ZnCd2S3 (Imm2, no. 44), 3 GPa by GGA-PBE → cell parameter a 3.989 angstrom, unit-cell parameter b 12.05 angstrom, c 5.711 angstrom, ρ 4.675 g/cm^3, average distance from each atom to its closest neighbor 2.394 angstrom, shortest center-to-vertex distance in the Zn coordination polyhedron 2.322 angstrom
ordered Mg0.25Zn0.75O (Amm2, no. 38) by GGA-PBE → cell parameter a 3.295 angstrom, unit-cell parameter b 7.928 angstrom, c 7.903 angstrom, ρ 4.576 g/cm^3, average distance from each atom to its closest neighbor 1.970 angstrom
ordered Sn0.5Si0.5O2 (Pc, no. 7), +4.5% (001) biaxial strain by r²SCAN → cell parameter a 5.472 angstrom, unit-cell parameter b 5.542 angstrom, c 9.078 angstrom, ρ 3.180 g/cm^3, average distance from each atom to its closest neighbor 1.677 angstrom, shortest center-to-vertex distance in the O coordination polyhedron 1.624 angstrom
FeRuSr2O6 (P4/mmm, no. 123) by GGA-PBEsol → cell parameter a 3.827 angstrom, c 7.825 angstrom, ρ 6.205 g/cm^3, average distance from each atom to its closest neighbor 2.062 angstrom
Ge4S2SeTe (Pm, no. 6) by rev-vdW-DF2 (remark: doubtful) → cell parameter a 4.477 angstrom, maximum first-shell bond length around tellurium 3.394 angstrom
LaCrAsS (P4/nmm) by GGA-PBEsol → cell parameter a 4.529 angstrom, c 8.505 angstrom, ρ 5.671 g/cm^3, average distance from each atom to its closest neighbor 2.619 angstrom
cubic perovskite strontium tin oxide, 5 GPa by GGA-PBE (remark: doubtful) → cell parameter a 4.063 angstrom
ordered Sn0.5Ge0.25Si0.25 (I2_12_12_1, no. 24) by GGA-PBEsol → cell parameter a 6.037 angstrom, unit-cell parameter b 6.042 angstrom, c 12.05 angstrom, ρ 5.111 g/cm^3, average distance from each atom to its closest neighbor 2.535 angstrom
InSc6YN8 (Pmm2, no. 25), -0.75% (001) biaxial strain by GGA-PBE → cell parameter a 3.225 angstrom, unit-cell parameter b 4.573 angstrom, c 13.03 angstrom, ρ 5.061 g/cm^3, average distance from each atom to its closest neighbor 2.249 angstrom, shortest center-to-vertex distance in the Sc coordination polyhedron 2.214 angstrom
Zn3GeO4 (Cm, no. 8), 8 GPa by GGA-PBEsol (remark: doubtful) → cell parameter a 5.462 angstrom, c 6.589 angstrom, average distance from each atom to its closest neighbor 1.922 angstrom, shortest center-to-vertex distance in the O coordination polyhedron 1.890 angstrom, maximum first-shell bond length around oxygen 2.125 angstrom
HfZrSiO6 (P2, no. 3) by GGA-PBEsol → cell parameter a 5.700 angstrom, unit-cell parameter b 6.385 angstrom, c 5.734 angstrom, ρ 3.513 g/cm^3, average distance from each atom to its closest neighbor 1.767 angstrom
WTaO4 (P-6m2, no. 187), -0.75% (0001) biaxial strain by rVV10 → cell parameter a 2.907 angstrom, c 9.857 angstrom, ρ 9.871 g/cm^3, average distance from each atom to its closest neighbor 2.075 angstrom, shortest center-to-vertex distance in the W coordination polyhedron 2.078 angstrom, maximum first-shell bond length around tungsten 2.078 angstrom
MnCa2B6O12 (R-3, no. 148) by PBE+U → cell parameter a 6.872 angstrom, c 16.86 angstrom
Ba3NAs (Pm-3m, no. 221), uniaxial strain ∥ [111]: +1% by r²SCAN → cell parameter a 5.422 angstrom, ρ 5.220 g/cm^3, average distance from each atom to its closest neighbor 2.932 angstrom, shortest center-to-vertex distance in the As coordination polyhedron 3.818 angstrom, maximum first-shell bond length around arsenic 3.850 angstrom, mean strain normal to the load axis -0.256 %
zinc monoselenide (ZnSe) by GGA-PBEsol → cell parameter a 5.638 angstrom, ρ 5.350 g/cm^3, average distance from each atom to its closest neighbor 2.441 angstrom, shortest center-to-vertex distance in the Se coordination polyhedron 2.441 angstrom, maximum first-shell bond length around selenium 2.441 angstrom [measured: a = 5.667 Å (cubic), density = 5.26 g/cm³ (theoretical density)]
NiPd2PtSi4 (Pm, no. 6), -2.4% (001) biaxial strain by GGA-PBE → cell parameter a 5.411 angstrom, unit-cell parameter b 3.401 angstrom, c 6.137 angstrom, ρ 8.513 g/cm^3, average distance from each atom to its closest neighbor 2.389 angstrom, shortest center-to-vertex distance in the Si coordination polyhedron 2.352 angstrom
AlTi4C2As (P-6m2, no. 187), uniaxial strain ∥ [1-100]: +2% by r²SCAN → cell parameter a 3.166 angstrom, c 12.84 angstrom, ρ 4.797 g/cm^3, average distance from each atom to its closest neighbor 2.287 angstrom, shortest center-to-vertex distance in the Ti coordination polyhedron 2.127 angstrom, maximum first-shell bond length around titanium 2.173 angstrom
BST 50/50 (BaSrTi2O6) (R3m, no. 160), +2% (0001) biaxial strain by GGA-PBEsol → cell parameter a 5.685 angstrom, c 13.57 angstrom, ρ 5.465 g/cm^3, average distance from each atom to its closest neighbor 2.057 angstrom, shortest center-to-vertex distance in the Sr coordination polyhedron 2.690 angstrom, maximum first-shell bond length around strontium 2.902 angstrom
ordered ZnSe0.6Te0.4 (Imm2, no. 44), uniaxial strain ∥ [001]: +2% by r²SCAN → cell parameter a 4.111 angstrom, unit-cell parameter b 20.56 angstrom, c 5.936 angstrom, ρ 5.421 g/cm^3, average distance from each atom to its closest neighbor 2.493 angstrom, shortest center-to-vertex distance in the Zn coordination polyhedron 2.453 angstrom
V4CN3 (Pm-3m, no. 221), 7.5 GPa by GGA-PBEsol → cell parameter a 4.054 angstrom, ρ 6.424 g/cm^3, average distance from each atom to its closest neighbor 2.027 angstrom
ordered Ga0.5Al0.5Sb (Cm, no. 8), uniaxial strain ∥ [001]: -1.6% by DFT-LDA → cell parameter a 16.07 angstrom, unit-cell parameter b 4.315 angstrom, c 10.10 angstrom, ρ 5.026 g/cm^3, average distance from each atom to its closest neighbor 2.622 angstrom, shortest center-to-vertex distance in the Ga coordination polyhedron 2.610 angstrom
VFeC (P3m1) by GGA-PBEsol → cell parameter a 2.861 angstrom, c 4.151 angstrom, ρ 6.705 g/cm^3, average distance from each atom to its closest neighbor 1.928 angstrom, shortest center-to-vertex distance in the V coordination polyhedron 1.997 angstrom, maximum first-shell bond length around vanadium 1.997 angstrom
TaBiPb2O6 (Pmm2, no. 25), 3 GPa by rev-vdW-DF2 → cell parameter a 3.941 angstrom, unit-cell parameter b 7.915 angstrom, c 5.172 angstrom, ρ 9.267 g/cm^3, average distance from each atom to its closest neighbor 2.086 angstrom, shortest center-to-vertex distance in the Bi coordination polyhedron 2.208 angstrom
NbFe3Li3O8 (R-3m, no. 166), uniaxial strain ∥ [0001]: +0.75% by GGA-PBE → cell parameter a 6.025 angstrom, c 15.02 angstrom, ρ 4.317 g/cm^3, average distance from each atom to its closest neighbor 2.059 angstrom, shortest center-to-vertex distance in the Nb coordination polyhedron 1.995 angstrom, maximum first-shell bond length around niobium 1.995 angstrom
MoWHf2N4 (C2/m, no. 12), uniaxial strain ∥ [010]: +2.4% by r²SCAN → cell parameter a 12.61 angstrom, unit-cell parameter b 3.012 angstrom, c 5.061 angstrom, ρ 13.07 g/cm^3, average distance from each atom to its closest neighbor 2.223 angstrom, shortest center-to-vertex distance in the N coordination polyhedron 2.212 angstrom
Nb3Ta2ZrN6 (C2/m, no. 12), 4 GPa by GGA-PBE → cell parameter a 13.63 angstrom, unit-cell parameter b 3.126 angstrom, c 6.272 angstrom, ρ 10.39 g/cm^3, average distance from each atom to its closest neighbor 2.192 angstrom, shortest center-to-vertex distance in the Ta coordination polyhedron 2.179 angstrom
rhombohedral barium metatitanate by GGA-PBEsol → cell parameter a 5.650 angstrom, c 6.941 angstrom, ρ 6.054 g/cm^3, average distance from each atom to its closest neighbor 2.068 angstrom [measured: a = 5.655, c = 6.953 Å (diffraction); BaTiO3 (P4mm): density = 5.9 g/cm³ (single crystal, given as specific gravity)]
Ba5EuAu20Zn2 (Pmm2) by PBE+U → cell parameter a 6.798 angstrom, unit-cell parameter b 16.51 angstrom, c 5.962 angstrom
ordered In0.5Ga0.5S (P-6m2, no. 187), uniaxial strain ∥ [1-100]: -2.25% by PBE+D3(BJ) → cell parameter a 3.676 angstrom, c 15.90 angstrom, ρ 4.374 g/cm^3, average distance from each atom to its closest neighbor 2.430 angstrom, shortest center-to-vertex distance in the S coordination polyhedron 2.370 angstrom, maximum first-shell bond length around sulfur 2.495 angstrom
Sb2Pb2O7 (Fd-3m) by GGA-PBE → cell parameter a 10.86 angstrom, ρ 7.990 g/cm^3, average distance from each atom to its closest neighbor 2.134 angstrom, shortest center-to-vertex distance in the Pb coordination polyhedron 2.351 angstrom, maximum first-shell bond length around lead 2.351 angstrom [measured: a = 10.4 Å (cubic E8_1)]
aluminium orthophosphate (AlPO4) (P6_3mc, no. 186) by GGA-PBE → cell parameter a 5.336 angstrom, c 8.706 angstrom, ρ 1.887 g/cm^3, average distance from each atom to its closest neighbor 1.564 angstrom, shortest center-to-vertex distance in the Al coordination polyhedron 1.737 angstrom, maximum first-shell bond length around aluminum 1.737 angstrom [measured: AlPO4 (berlinite, P3121): density = 2.64 g/cm³]
Cr2FeKO8 (C2/m, no. 12), +2% (001) biaxial strain by GGA-PBE → cell parameter a 9.124 angstrom, unit-cell parameter b 5.639 angstrom, c 7.685 angstrom, ρ 2.748 g/cm^3, average distance from each atom to its closest neighbor 1.784 angstrom, shortest center-to-vertex distance in the Cr coordination polyhedron 1.617 angstrom